| formula | symmetry | case | functional | remark | result | lab value |
|---|---|---|---|---|---|---|
| InGaP2 | P3m1 | - | DFT-LDA | - | volume per atom 22.3 Å³/atom | - |
| LaLuAl2O6 (lanthanum lutetium aluminum oxide) | #121 | at 3 GPa | PBE+D3(BJ) | - | effective mass of electrons 0.72 m_0 | - |
| Sr2TiSnO6 (strontium titanium tin oxide) | #99 | +2.25% biaxial strain in the (001) plane, other dimensions held | rigid-ion Morse (force field) | doubtful | strain energy 14.20 meV/atom; direction-averaged in-plane stress σ_ip (positive for tension) 7.447 GPa | - |
| HfTa3C2N2 | P3m1 | - | r2SCAN+rVV10 | - | mean density of states in a window of roughly ±0.2 eV centred on E_F 0.392 states/eV per atom | - |
| InBr (indium monobromide) | #221 | - | PET-MAD-S 1.6 (machine-learned potential) | - | volume per atom 31.5 Å³/atom | InBr (Cmcm): volume 32.67 Å³/atom (diffraction) |
| Li2TaNbO6 | C2 | - | WC | - | E_f -2.79 eV/atom | - |
| IrCo2NiSi8 (iridium cobalt nickel silicide) | #160 | - | SevenNet-l3i5 (machine-learned potential) | without LO-TO splitting | highest phonon wavenumber at q = 0 (without LO–TO splitting) 405 cm⁻¹ | - |
| GaAlPSb | P3m1 | - | MACE-MPA-0 (machine-learned potential) | - | c44 29.93 GPa; ν_VRH 0.284; Vickers hardness H_V from an empirical formula 4.668 GPa; aggregate compressional wave velocity V_P 5.016 km/s; transverse sound velocity v_t of the polycrystalline aggregate 2.755 km/s; Debye temperature derived from elastic moduli 311.0 K | - |